First-principles data

Q: What does r²SCAN give for Ge4SnSe2Te3 (R-3m, rhombohedral) (remark: doubtful: the gap is so narrow that the bands may be inverted)?
A: The harmonic mean of the directional hole effective masses is 0.024 m_e.

Q: What does PET-OMat-S (machine-learned potential) give for Sc5Ga3N8 (C222, orthorhombic) (remark: without LO-TO splitting)?
A: The highest Γ-point phonon frequency is 653 1/cm.

Q: What does MEAM (force field) give for 33R-SiC (at 4 GPa)?
A: The volume is 10.2 Å³ per atom.
When SiC (P3m1) at ambient pressure is measured, the volume is 10.34 Å³/atom (diffraction).

Task: estimate the SevenNet-0 (machine-learned potential) result for KGaOSe (Pmm2).
Answer: lowest zone-center optical phonon frequency (negative if imaginary) 50.44 1/cm

Task: estimate the LDA result for Fe3Ni2 (P4/mmm, tetragonal).
Answer: magnetic moment per atom 1.70 μ_B/atom
Experiment gives Fe0.6Ni0.4 (alloy, Fm-3m) a saturation moment per atom of 1.78 μB (magnetisation).

Q: What does GGA-PBEsol give for PtPd2Te3Se3 (P3m1, trigonal)?
A: The formation energy is -0.37 eV/atom.

Task: estimate the GGA-PBEsol result for Ga2AsTe (P6_3/mmc, hexagonal).
Answer: volume 21.3 Å³ per atom

Q: What does PET-OMAD-S (machine-learned potential) give for AuGa2PSe2 (I-4m2)?
A: The volume is 22.8 Å³ per atom.

Q: What does r²SCAN give for MnCoPd2Ni8 (P-1, triclinic) (+0.8% biaxial strain in the (001) plane)?
A: The volume is 11.8 Å³ per atom.

Q: What does r²SCAN give for PtMn7 (P-6m2) (on the lattice of PtNi7) (remark: doubtful)?
A: The magnetic moment per atom is 0.25 μ_B/atom.

Q: What does HSE give for Ca4TiN4 (P-1, triclinic) (-2% uniaxial strain along [001])?
A: The calculated direct band gap is 2.655 eV.

Task: estimate the GGA-PBEsol result for MnRu5Si4 (P4/mmm, tetragonal) (remark: not the ground state).
Answer: magnetic moment per atom 0.35 μ_B/atom

Task: estimate the PET-MAD-S 1.6 (machine-learned potential) result for Ba3NaMg4 (P4/mmm).
Answer: volume 38.7 Å³ per atom

Q: What does r²SCAN give for Sr2RhAl (R3m, rhombohedral)?
A: The formation energy is -0.47 eV/atom.

Task: estimate the LDA result for Ta3W6Mo2 (C2/m, monoclinic) (remark: doubtful: it includes the strain energy of another functional's geometry).
Answer: formation energy -0.08 eV/atom

Q: What does GGA-PBEsol give for Zn2SnGeAsSb3 (P1)?
A: The length of lattice vector a is 6.074 Å, the length of lattice vector b is 6.085 Å, the c-axis lattice parameter is 7.420 Å, the volumetric mass density is 5.642 g/cm3, the nearest-neighbor distance averaged over all atoms is 2.539 Å and the min. Sb–1NN distance is 2.603 Å.

Task: estimate the GGA-PBEsol result for ilmenite NiTiO3 (R-3, rhombohedral) (+1% uniaxial strain along [0001]).
Answer: volume 9.8 Å³ per atom
Experiment gives unstrained NiTiO3 (R-3) a volume of 10.08 Å³/atom (diffraction).

Q: What does PET-OMat-S (machine-learned potential) give for MgLaNi2As2 (P-3m1, trigonal)?
A: The volume is 17.5 Å³ per atom.

Task: estimate the SevenNet-0 (machine-learned potential) result for La2PbZrO6 (R3, rhombohedral).
Answer: formation energy -2.94 eV/atom

Task: estimate the GGA-PBEsol result for Li3UO4 (Pmmm) (remark: doubtful).
Answer: D(E) averaged from about 0.4 eV below to about 0.4 eV above EF 0.376 states/eV per atom and spin polarization around the Fermi energy 84.87 %

Task: estimate the optB88-vdW result for Sc2Co3Si (P63/mmc) (remark: doubtful: it includes the strain energy of another functional's geometry).
Answer: formation energy -0.65 eV/atom

Q: What does PBEsol+SOC give for In2Al4As3Bi3 (P3m1, trigonal)?
A: The calculated VBM–CBM gap is 0.00 eV.

Q: What does revTPSS give for MoCuO4 (Cmmm, orthorhombic)?
A: The magnetic moment per atom is 0.14 μ_B/atom.

Task: estimate the GGA-PBEsol result for Sc2Ir3In2 (R3m, rhombohedral).
Answer: D(E) averaged from about 0.2 eV below to about 0.2 eV above EF 0.621 states/eV per atom

Q: What does DD-r2SCANH give for Hf2Ni2AlAs (I-42d, tetragonal) (+2% uniaxial strain along [001])?
A: The calculated VBM–CBM gap is 0.81 eV.

Task: estimate the r²SCAN result for SrO2 (I4/mmm) (-2% uniaxial strain along [100]).
Answer: ΔE vs. the undeformed cell 2.572 meV atom⁻¹ and applied uniaxial stress (σ > 0 for tension) -2.986 GPa

Task: estimate the r2SCAN+D3(BJ) result for GeO (Pmma, orthorhombic).
Answer: optical reflectivity at a wavelength of 589 nm 15.09 %, n at 589 nm 1.889, absorption index k at 589 nm 0.743, n at 193 nm 2.200 and absorption index k at 193 nm 1.205
When GeO (amorphous) is measured, the refractive index is 1.78.

Task: estimate the optPBE-vdW result for Sr4CaZn (P4/mmm) (-3.6% biaxial strain in the (001) plane).
Answer: calculated VBM–CBM gap 0.00 eV

Q: What does r²SCAN give for Pt4PdCo7 (P-1, triclinic)?
A: The calculated VBM–CBM gap is 0.00 eV.

Task: estimate the SCAN+rVV10 result for Ni2Al3 (I4/mmm, tetragonal).
Answer: calculated VBM–CBM gap 0.00 eV

Task: estimate the GGA-PBEsol result for YInTeSe (R3m).
Answer: volumetric mass density 5.757 g/cm3, nearest-neighbor distance averaged over all atoms 3.009 Å, length of lattice vector a 4.191 Å, c-axis lattice parameter 23.34 Å and avg. NN distance at the Y site (6 neighbors) 2.957 Å

Task: estimate the GGA-PBEsol result for Cd2SeO (P-4m2, tetragonal).
Answer: formation energy -0.73 eV/atom